First-principles data

Formula  Space group  Case  experimental value  Functional  Remark  Result
Rh<sub>7</sub>Cd  Fm-3m  -  -  HSE06  -  formation energy 0.00 eV per atom
LaCoSnN  P4/nmm  -  -  r²SCAN  -  formation energy -0.64 eV per atom
NbMoCu<sub>2</sub>Al<sub>4</sub>  C222  -  -  MACE-MPA-0 (machine-learned potential)  -  shear modulus (Hill average) 53.85 GPa; Young's modulus (Hill average) 143.9 GPa; highest zone-centre vibration of the computed cell 377.9 cm⁻¹; energy relative to the P-4m2 order -2.574 meV/atom; Poisson's ratio (Hill average) 0.337; longitudinal speed of sound in a polycrystal 6.064 km/s
C<sub>12</sub>H<sub>14</sub>MnN<sub>4</sub>O<sub>14</sub>  P-1  under 0.5 GPa  -  rVV10  -  net magnetic moment 0.11 μB per atom
C<sub>28</sub>H<sub>18</sub>N<sub>2</sub>O<sub>2</sub>  P2<sub>1</sub>/c  under 3 GPa  C28H18N2O2 (P21/c): optical gap 1.7 eV (film, UV-vis absorption edge)  HSE06+D3(BJ)  -  theoretical smallest direct gap 0.772 eV
Os<sub>2</sub>Fe<sub>4</sub>GaSn  Amm2  under biaxial strain of +2.4% in the (010) plane  -  MACE-MPA-0 (machine-learned potential)  -  volume 14.2 Å³ per atom
Ti<sub>3</sub>NbO<sub>8</sub>  Cmmm  -  -  PBEsol  -  formation energy -2.83 eV per atom
ScNiO<sub>3</sub>  R-3c  -  -  r²SCAN  -  density 5.207 g/cm³; mean distance to the nearest neighbour 1.938 Å; lattice constant a 5.236 Å; lattice constant c 12.22 Å; mean distance from the Sc site to its 9 nearest neighbours 2.414 Å
CH<sub>4</sub>P<sub>2</sub>S  P2<sub>1</sub>2<sub>1</sub>2  under 0.5 GPa  -  HSE12s  -  theoretical band gap 2.03 eV
ordered Mg<sub>0.4</sub>Zn<sub>0.6</sub>S<sub>0.4</sub>Te<sub>0.6</sub>  R3m  uniaxial [1-100] strain of -3%, laterally clamped  -  HSE06  -  theoretical smallest direct gap 1.550 eV; energy relative to the unstrained cell 6.776 meV/atom; uniaxial stress, positive in tension -2.624 GPa
IrF4  Fdd2  +1% biaxial strain in the (100) plane  -  r²SCAN  -  volume 12.9 Å³ per atom
LaPtPb<sub>2</sub>Si  I4mm  -1.2% strain applied along the [110] axis  -  PET-OMAD-S (machine-learned potential)  -  energy relative to the unstrained cell 0.603 meV/atom; uniaxial stress, positive in tension -0.713 GPa
MgLa<sub>2</sub>CoC  P4/mmm  under 4 GPa  -  MACE-MPA-0 (machine-learned potential)  -  volume 20.7 Å³ per atom
Al2Se3  C2/c  -  Al2Se3 (wurtzite, P63mc): band gap 3.1 eV (298 K)  HSE06  -  theoretical band gap 0.87 eV
ordered Pd<sub>5</sub>Se<sub>0.5</sub>S<sub>3.5</sub>  P1  -1% strain applied along the [010] axis  -  r²SCAN  -  density of states within about 0.4 eV of the Fermi level 0.417 states/eV per atom; energy relative to the unstrained cell 0.499 meV/atom; uniaxial stress, positive in tension -0.930 GPa
Sr<sub>2</sub>Co<sub>2</sub>O<sub>5</sub>  P4/mmm  -  -  PBEsol+U+SOC  -  net magnetic moment 0.74 μB per atom
Y<sub>5</sub>Ti<sub>3</sub>N<sub>8</sub>  R-3m  +0.8% strain applied along the [1-100] axis  -  HSE06  -  theoretical band gap 0.00 eV
SnI<sub>3</sub>Br  Pmn2<sub>1</sub>  -  -  rev-vdW-DF2  -  theoretical band gap 1.57 eV
Ag<sub>2</sub>CdSiSe<sub>2</sub>Te<sub>2</sub>  Pc  -  -  HSE06  -  energy relative to the Fmm2 order -7.094 meV/atom
Zn4SSe2Te  R3m  -  -  PET-MAD-S 1.6 (machine-learned potential)  -  bulk modulus 59 GPa
wurtzite AlN  P6<sub>3</sub>mc  sheared by +1.5% between the [1-100] and [11-20] axes  unstrained AlN (P63mc): band gap 6.1 eV  PBEsol+D3(BJ)  -  theoretical band gap 4.20 eV
BaTl4Sb2  C2/m  -  -  PBEsol  -  density of states within about 0.2 eV of the Fermi level 0.410 states/eV per atom
ordered In<sub>0.6</sub>Al<sub>0.4</sub>As  C2/m  -  -  r²SCAN  -  density 6.089 g/cm³; mean distance to the nearest neighbour 2.693 Å; lattice constant a 13.02 Å; lattice constant b 3.881 Å; lattice constant c 9.654 Å; β of the conventional cell 120.2 °
GeCl<sub>4</sub>  C2/c  -  -  HSE06+D3  -  theoretical band gap 5.85 eV
Y3NiZn2Al3  P-62m  +2% uniaxial strain along [0001]  -  PBEsol  doubtful  energy relative to the unstrained cell 0.669 meV/atom
KTcCl<sub>6</sub>  R-3m  sheared by +3.38% between the [1-100] and [11-20] axes  -  GAM  -  density of states within about 0.2 eV of the Fermi level 1.407 states/eV per atom
KYbSe<sub>2</sub>  P6<sub>3</sub>/mmc  -  KYbSe2 (R-3m): volume 27.68 Å³/atom (293 K, diffraction)  PBEsol  -  volume 27.2 Å³ per atom
RuNb2Cr2N5  Imm2  -  -  HSE06  -  density of states within about 0.2 eV of the Fermi level 0.192 states/eV per atom; spin polarisation near the Fermi level -9.77 %; largest spin moment on one atom 2.438 μB
Au<sub>2</sub>CuP  P4/mmm  -  -  MS0  -  volume 15.0 Å³ per atom
Fe<sub>3</sub>Ir  P4/mmm  -  -  TM  -  density of states within about 0.2 eV of the Fermi level 0.588 states/eV per atom; mean Fermi velocity 3.483 10⁵ m/s; spin polarisation near the Fermi level -6.50 %; largest spin moment on one atom 2.755 μB
LaRh<sub>2</sub>P  Cmmm  -  -  MACE-MPA-0 (machine-learned potential)  -  bulk modulus 143 GPa
Ga<sub>4</sub>Al<sub>3</sub>As<sub>7</sub>  R3  under 2 GPa  -  HSE06  -  theoretical smallest direct gap 2.202 eV; hole mass (harmonic mean over directions) 0.198 m_e